Computed values

Task: estimate the GGA-PBEsol result for SiCO₄ (P1).
Answer: ΔEf -1.9 eV atom⁻¹

Q: What does DFT-LDA give for TiSe (P63/mmc) (remark: doubtful: it includes the strain energy of another functional's geometry)?
A: The ΔEf is -1.3 eV atom⁻¹.
In experiments on TiSe (phase not stated), the formation enthalpy is -222 kJ/mol, or -1.15 eV/atom (298.15 K, provisional value, uncertainty 42 kJ/mol, phase homogeneity range uncertain, calorimetry).

Task: estimate the GGA-PBEsol result for PtAl4 (I4/m).
Answer: ΔEf -0.4 eV atom⁻¹

Q: What does DFT-LDA give for KTaO3 (C2/m) (remark: doubtful: it includes the strain energy of another functional's geometry)?
A: The ΔEf is -3.0 eV atom⁻¹.
Experiment gives KTaO3 (perovskite, Pm-3m) a formation enthalpy of -1408 kJ/mol (powder, calorimetry).

Q: What does PBEsol+D3 give for the cadmium mercury zinc selenide CdHgZn₂Se₄ (Pm) (remark: doubtful: it includes the strain energy of another functional's geometry)?
A: The ΔEf is -0.5 eV atom⁻¹.

Q: What does optB88-vdW give for the Pt-Ga compound PtGa₄ (Ccce) (remark: doubtful: it includes the strain energy of another functional's geometry)?
A: The ΔEf is -0.3 eV atom⁻¹.

Q: What does WC give for the aluminum tantalum oxide AlTaO₄ (C2/m) (remark: doubtful: it includes the strain energy of another functional's geometry)?
A: The ΔEf is -3.0 eV atom⁻¹.

Q: What does GGA-PBEsol give for the Al-Cu compound AlCu (P4/mmm)?
A: The ΔEf is -0.2 eV atom⁻¹.
Experiment gives AlCu (C2/m) a formation enthalpy of -9.8 kcal/mol (298 K).

Q: What does MS2 give for Cd2AsI (R3m) (remark: doubtful: it includes the strain energy of another functional's geometry)?
A: The ΔEf is -0.2 eV atom⁻¹.

Task: estimate the DFT-LDA result for LaAsI₆ (R3).
Answer: ΔEf -1.2 eV atom⁻¹

Task: estimate the PBEsol+D3(BJ) result for the indium gallium phosphide In₄GaP₅ (Imm2) (remark: doubtful: it includes the strain energy of another functional's geometry).
Answer: ΔEf -0.2 eV atom⁻¹

Q: What does MACE-MPA-0 (machine-learned potential) give for Sc₂Ge₂Se₅ (P3̄m1) (remark: doubtful: it includes the strain energy of another functional's geometry)?
A: The ΔEf is -1.0 eV atom⁻¹.

Task: estimate the PET-OMat-S (machine-learned potential) result for CoScTeSe (P3m1).
Answer: ΔEf -0.8 eV atom⁻¹

Task: estimate the GGA-PBE result for the palladium nickel silicide PdNiSi₂ (Pmn2₁) (remark: doubtful: it includes the strain energy of another functional's geometry).
Answer: ΔEf -0.4 eV atom⁻¹

Q: What does PBE+D3 give for In₃Sb₃SeTe₈ (Cm)?
A: The ΔEf is -0.3 eV atom⁻¹.

Task: estimate the rVV10 result for SnPbSSe (R3m) (remark: doubtful: it includes the strain energy of another functional's geometry).
Answer: ΔEf -0.6 eV atom⁻¹

Q: What does MACE-MPA-0+D3(BJ) (machine-learned potential) give for the aluminum gallium arsenide AlGaAs₂ (Cm)?
A: The ΔEf is -0.4 eV atom⁻¹.

Q: What does PET-MAD-S 1.6 (machine-learned potential) give for the silver telluride Ag₄Te₃ (R3̄m)?
A: The ΔEf is 0.0 eV atom⁻¹.

Q: What does r²SCAN give for the hafnium cobalt palladium germanide Hf₃CoPd₂Ge₃ (Amm2)?
A: The ΔEf is -0.7 eV atom⁻¹.

Q: What does AM05 give for the nickel palladium germanide NiPdGe (P6̄2m)?
A: The ΔEf is -0.4 eV atom⁻¹.

Task: estimate the r²SCAN result for the zirconium titanium platinum silicide ZrTiPt₂Si₄ (Pm).
Answer: ΔEf -0.5 eV atom⁻¹

Task: estimate the PET-OMat-S (machine-learned potential) result for Na2Te (Fm-3m).
Answer: ΔEf -0.9 eV atom⁻¹
Experimentally, it has a formation enthalpy of -349.4 kJ/mol, or -1.207 eV/atom (298 K).

Task: estimate the r²SCAN result for the zinc cadmium oxide ZnCd₃O₄ (P4̄3m).
Answer: ΔEf -1.3 eV atom⁻¹

Task: estimate the SCAN result for the iridium ruthenium selenide Ir₃RuSe₈ (R3̄) (remark: doubtful: it includes the strain energy of another functional's geometry).
Answer: ΔEf -0.3 eV atom⁻¹